Q: What does DFT-HSE06 give for BiCu3Mg2 in R-3m, No. 166?
A: The volume per atom is 18.7 Å³ per atom.

Task: estimate the EAM (force field) result for CuAg2Mg in I4/mmm, No. 139 (-1.2% biaxial strain in the (110) plane).
Answer: volume per atom 16.8 Å³ per atom

Q: What does DFT-PBEsol give for SnCa2Te3 in Immm, No. 71 (+2% uniaxial strain along [010])?
A: The volume per atom is 32.0 Å³ per atom.

Task: estimate the vdW-DF2 result for ordered SiS0.5Te0.5Se in Cm, No. 8.
Answer: volume per atom 32.9 Å³ per atom

Q: What does DFT-PBEsol give for tin(IV) oxide (SnO2) in C2/m, No. 12?
A: The volume per atom is 14.1 Å³ per atom.
Experiment gives SnO2 (P42/mnm) a volume of 11.91 Å³/atom (diffraction).

Q: What does HSE12s give for Bi2Ba2O2Te3 in C2/m, No. 12?
A: The volume per atom is 30.6 Å³ per atom.

Task: estimate the MACE-MPA-0+D3(BJ) (machine-learned potential) result for solid hydrogen peroxide (HO) in P41212 (at 2 GPa).
Answer: volume per atom 7.9 Å³ per atom
In the lab, HO (P41212) at ambient pressure shows a volume of 8.24 Å³/atom (diffraction).

Q: What does PET-MAD-S 1.6 (machine-learned potential) give for BiCa2Sb2 in Immm, No. 71 (+1.2% biaxial strain in the (100) plane)?
A: The volume per atom is 30.9 Å³ per atom.

Task: estimate the mBEEF result for Ti3Ru2CoAl3 in P-62m.
Answer: volume per atom 14.3 Å³ per atom

Q: What does vdW-DF-cx give for SnZrHfC in P-3m1, No. 164?
A: The volume per atom is 17.5 Å³ per atom.

Task: estimate the r²SCAN+SOC result for HfTiSi in Ima2.
Answer: volume per atom 17.0 Å³ per atom

Q: What does DFT-r2SCAN give for TiSrSb in I4/mmm, No. 139 (+0.5% biaxial strain in the (110) plane)?
A: The volume per atom is 27.9 Å³ per atom.

Q: What does DFT (LDA) give for burnt lime (CaO) (at 8 GPa)?
A: The volume per atom is 12.3 Å³ per atom.
In the lab, CaO (Fm-3m) at ambient pressure shows a volume of 13.94 Å³/atom (298 K, diffraction).

Q: What does DFT-r2SCAN give for B8 magnesium telluride?
A: The volume per atom is 26.3 Å³ per atom.
In experiments on MgTe (P63mc), the volume is 32.42 Å³/atom (diffraction).

Q: What does r²SCAN+rVV10 give for SnAuPd2 in Fm-3m, No. 225?
A: The volume per atom is 16.6 Å³ per atom.

Task: estimate the SG4 result for Pb3Sn in P-4m2, No. 115.
Answer: volume per atom 39.6 Å³ per atom

Q: What does DFT-r2SCAN give for ordered Mg0.5Zn0.5O in C2/m, No. 12?
A: The volume per atom is 9.5 Å³ per atom.

Q: What does DFT (LDA) give for CaAsO2Cl in P2_1/m, No. 11?
A: The volume per atom is 16.9 Å³ per atom.

Q: What does optB88-vdW give for Pb2SeTe in Pmm2?
A: The volume per atom is 32.8 Å³ per atom.

Q: What does DFT-PBEsol give for TbOs2Si2 in I4/mmm?
A: The volume per atom is 16.3 Å³ per atom.
Experiment gives TbOs2Si2 (I4/mmm) a volume of 16.62 Å³/atom (diffraction).

Task: estimate the r²SCAN+D3(BJ) result for CdSrRb2Cl6 in Fm-3m, No. 225.
Answer: volume per atom 31.3 Å³ per atom

Q: What does optB86b-vdW give for L12 AgPt3 in Pm-3m, No. 221?
A: The volume per atom is 15.7 Å³ per atom.
Experiment gives it a volume of 14.83 Å³/atom (diffraction).

Q: What does HISS give for PtCo in Pmma, No. 51 (remark: not the ground state)?
A: The volume per atom is 14.3 Å³ per atom.
When PtCo (P4/mmm) is measured, the volume is 13.34 Å³/atom (diffraction).

Q: What does DFT-HSE06 give for YAcNa2S4 in P2/m, No. 10 (at 4.5 GPa)?
A: The volume per atom is 22.9 Å³ per atom.

Q: What does DFT-PBEsol give for barium monotelluride (BaTe) in Pm-3m, No. 221 (at 6 GPa)?
A: The volume per atom is 31.8 Å³ per atom.
Experimentally, BaTe (Fm-3m) at ambient pressure has a volume of 42.62 Å³/atom (diffraction).

Q: What does SevenNet-l3i5 (machine-learned potential) give for yttrium oxyorthogermanate (Y2GeO5) in Cmc2_1, No. 36 (-1% biaxial strain in the (001) plane)?
A: The volume per atom is 13.8 Å³ per atom.
Experimentally, unstrained Y2GeO5 (C2/c) has a volume of 14.09 Å³/atom (300 K, diffraction).

Task: estimate the DFT-r2SCAN result for Ti6O in P-31m, No. 162 (-1% biaxial strain in the (11-20) plane).
Answer: volume per atom 15.1 Å³ per atom
As measured, unstrained Ti6O (P-31m) has a volume of 15.43 Å³/atom (diffraction).

Task: estimate the DFT-r2SCAN result for ordered Ga0.75Al0.25Sb0.25As0.75 in Pmm2, No. 25.
Answer: volume per atom 24.3 Å³ per atom

Task: estimate the DFT-PBEsol result for ordered Cs0.2Rb0.8Cl in Immm, No. 71.
Answer: volume per atom 36.3 Å³ per atom

Task: estimate the PBEsol+D3 result for ordered In0.25Al0.75Sb in Pmm2, No. 25 (+0.8% uniaxial strain along [100]).
Answer: volume per atom 30.4 Å³ per atom

Q: What does BEEF-vdW give for Cs2AuCl in Cmcm (+1.2% biaxial strain in the (001) plane) (remark: doubtful: it relaxed to a cell whose proportions differ from the given one's by over 8%)?
A: The volume per atom is 47.9 Å³ per atom.

Q: What does DFT-r2SCAN give for GaAlSrS4 in I222, No. 23?
A: The volume per atom is 23.7 Å³ per atom.